With r²SCAN+rVV10, we obtain for the (0001) surface of β-arsenic telluride an E_surf of 0.2 J/m^2.

With DFT-r2SCAN, we obtain for Pr₃CuSi₂ in #62 (remark: 4f moments left out) a net magnetic moment μ of 0.3 μB per atom.

Calculations on Na₅TbMo₄O₁₆ in #88 with DFT-r2SCAN yield a cell volume per atom of 14 A^3/atom. When it is measured, the volume is 14.33 Å³/atom (diffraction).

Calculations on SrIn2 in P63/mmc with r²SCAN+rVV10 yield a net magnetic moment μ of 0.0 μB per atom.

With r²SCAN+rVV10, we obtain for perfluoropentacene (C22F14) in P21/c an E_form of -0.7 eV per atom.

With DFT-r2SCAN, we obtain for the (211) surface of ScZr₃O in #221 an E_surf of 1.7 J/m^2.

Calculations on ScVGe in #139 with DFT-PBEsol yield a density of 5.64 g/cc, an energy relative to competing phases of 44 meV per atom and an electronic density of states at the Fermi level N(EF) of 1.26 per eV per atom.

With r²SCAN+rVV10, we obtain for CrAu4 in I4/m an E_form of -0.1 eV per atom.

Calculations on a neutral O vacancy defect in pyrochlore cadmium pyroniobate with DFT-r2SCAN yield a change in net spin moment caused by a single vacancy of 0.00 Bohr magnetons.

With r²SCAN+rVV10, we obtain for Sb₂TeS₅ in #63 a net magnetic moment μ of 0.0 μB per atom.

With r²SCAN, against HSE06's band edges, we obtain for Si at the P position in LaP₇ in #14 a donor energy level below the bottom of the conduction band of 0.69 eV, a trap depth of the deepest defect level, relative to the nearest band edge of 0.69 eV, a defect acceptor level above the valence band edge of 0.75 eV, a classical barrier for nonradiative carrier capture of 0.28 eV and an acceptor-related photoluminescence band maximum ħω_max of 0.52 eV.

Calculations on RbBiO2 in C2/c with DFT-HSE06 yield a calculated minimum direct band gap of 2.96 eV and a calculated Eg^SOC of 2.91 eV.

With DFT-r2SCAN, we obtain for wollastonite (CaSiO3) in P-1 a r2SCAN electronic dielectric constant of 2.71.

Calculations on SnSi₂₃ in #223 with DFT-r2SCAN yield a G-modulus of 49 GPa and an elastic modulus of 124 GPa.

With DFT-PBEsol, we obtain for V₅Mn₄Os in #123 a density of 9.33 g/cc, an energy relative to competing phases of 3 meV per atom and an electronic density of states at the Fermi level N(EF) of 0.46 per eV per atom.

Calculations on Ag₂GaAlSe₄ in #82 with r²SCAN+rVV10 yield a cell volume per atom of 24 A^3/atom.